1. In3GaP2As2 (space group Amm2), +1.12% shear strain between [100] and [010]: PET-MAD-S 1.6 (machine-learned potential) (remark: without LO-TO splitting) highest optical phonon frequency at Γ 320 1/cm
2. trigonal Al3InN3As (space group P3m1): PBEsol (remark: without LO-TO splitting) highest optical phonon frequency at Γ 721 1/cm
3. cubic Ca-Pd compound CaPd7 (space group Fm-3m): PBEsol (remark: without LO-TO splitting) highest optical phonon frequency at Γ 268 1/cm
4. tetragonal K2NaNbSe4 (potassium sodium niobium selenide) (space group I-42m): AM05 (remark: without LO-TO splitting) highest optical phonon frequency at Γ 305 1/cm
5. rhombohedral Ag3TeF (space group R3): PBEsol+D3 (remark: doubtful: it relaxed to a cell whose proportions differ from the given one's by over 8%; without LO-TO splitting) highest optical phonon frequency at Γ 289 1/cm
6. tetragonal Hf-Rh-Ag compound Hf4RhAg (space group P4/mmm): PET-MAD-S 1.6 (machine-learned potential) (remark: without LO-TO splitting) highest optical phonon frequency at Γ 160 1/cm
7. orthorhombic ordered AlSBr0.5I0.5 (space group Pmm2): rVV10 (remark: without LO-TO splitting) highest optical phonon frequency at Γ 373 1/cm
8. YGaCO (space group P63mc): PBEsol (remark: without LO-TO splitting) highest optical phonon frequency at Γ 643 1/cm
9. V5W4 (space group P-3m1): PBEsol (remark: without LO-TO splitting) highest optical phonon frequency at Γ 289 1/cm
10. monoclinic ordered Mg2In0.5Ga0.5NbN4 (space group Pm): MACE-MPA-0 (machine-learned potential) (remark: without LO-TO splitting) highest optical phonon frequency at Γ 723 1/cm
11. hexagonal Zr2S (zirconium sulfide) (space group P6_3/mmc), uniaxial strain ε = +0.75% along [0001]: GFN1-xTB (tight binding) (remark: without LO-TO splitting) highest optical phonon frequency at Γ 153 1/cm
12. rhombohedral ordered Sc0.2In0.6Al0.2N (space group R3m), uniaxial strain ε = +2% along [1-100]: PBEsol (remark: without LO-TO splitting) highest optical phonon frequency at Γ 719 1/cm
13. trigonal SrLaAu2P2 (strontium lanthanum gold phosphide) (space group P-3m1), uniaxial strain ε = -3.6% along [11-20]: HSE06 (remark: without LO-TO splitting) highest optical phonon frequency at Γ 276 1/cm
14. HfNiSi (space group Pnma): PBEsol (remark: without LO-TO splitting) highest optical phonon frequency at Γ 407 1/cm
15. hexagonal close-packed Al, uniaxial ε_[0001] = +1.6%, ε⊥ = 0: HISS (remark: without LO-TO splitting) highest optical phonon frequency at Γ 299 1/cm
16. tetragonal PdCaGeSi2 (space group I4mm): PBEsol (remark: without LO-TO splitting) highest optical phonon frequency at Γ 326 1/cm
17. rhombohedral ordered AlP0.6As0.4 (space group R3m): PET-MAD-S 1.6 (machine-learned potential) (remark: without LO-TO splitting) highest optical phonon frequency at Γ 471 1/cm
18. cubic ordered Mg0.25Cd0.75O (space group P-43m), uniaxial strain ε = -1.5% along [110]: HSE06 (remark: without LO-TO splitting) highest optical phonon frequency at Γ 509 1/cm
19. Mg2Pt (space group C2/c): HSE06 (remark: without LO-TO splitting) highest optical phonon frequency at Γ 372 1/cm
20. cubic Ti3AuN (titanium gold nitride) (space group Pm-3m), (001) biaxial strain, ε∥ = +3%, ε⊥ = 0: HISS (remark: doubtful: the cells may be in different spin or electronic states, so their differences needn't come from the stated change; without LO-TO splitting) highest optical phonon frequency at Γ 634 1/cm
21. cubic MgSnF6 (magnesium tin fluoride) (space group Fm-3m): PBEsol (remark: without LO-TO splitting) highest optical phonon frequency at Γ 639 1/cm
22. GeS2 (space group P3121): HSE06 (remark: without LO-TO splitting) highest optical phonon frequency at Γ 420 1/cm
23. hexagonal RbKNaP (rubidium potassium sodium phosphide) (space group P6_3mc): HSE06 (remark: without LO-TO splitting) highest optical phonon frequency at Γ 181 1/cm
24. RbCdAsF6 (space group P312): r2SCAN (remark: without LO-TO splitting) highest optical phonon frequency at Γ 443 1/cm
25. orthorhombic CaLaNi2Si4 (calcium lanthanum nickel silicide) (space group Amm2), ε_biax = +1% in the (100) plane: SevenNet-l3i5 (machine-learned potential) (remark: without LO-TO splitting) highest optical phonon frequency at Γ 392 1/cm
26. tetragonal FrLiHgS2 (francium lithium mercury sulfide) (space group I-4m2), [110], [001] shear strain component = +0.75%: PBEsol (remark: without LO-TO splitting) highest optical phonon frequency at Γ 301 1/cm
27. tetragonal MgAgP (magnesium silver phosphide) (space group P4/nmm): PET-MAD-S 1.6 (machine-learned potential) (remark: without LO-TO splitting) highest optical phonon frequency at Γ 333 1/cm
28. monoclinic Sr2Sc2O5 (strontium scandium oxide) (space group C2/m): HSE06 (remark: without LO-TO splitting) highest optical phonon frequency at Γ 615 1/cm
29. tetragonal ScGa5N6 (scandium gallium nitride) (space group P-4m2): PET-OMat-S (machine-learned potential) (remark: without LO-TO splitting) highest optical phonon frequency at Γ 699 1/cm
30. cubic Mg-Sc-Cu compound MgScCu4 (space group F-43m), uniaxial strain ε = +1% along [111]: HSE06 (remark: without LO-TO splitting) highest optical phonon frequency at Γ 280 1/cm
31. rhombohedral Y-Pd-Zn compound YPdZn4 (space group R3m): HSE06 (remark: without LO-TO splitting) highest optical phonon frequency at Γ 260 1/cm
32. AlAs (aluminum arsenide), uniaxial strain ε = -3% along [110]: r2SCAN (remark: without LO-TO splitting) highest optical phonon frequency at Γ 366 1/cm; vs measured: unstrained AlAs (zinc blende, F-43m): highest zone-centre phonon 363 cm⁻¹ (Raman)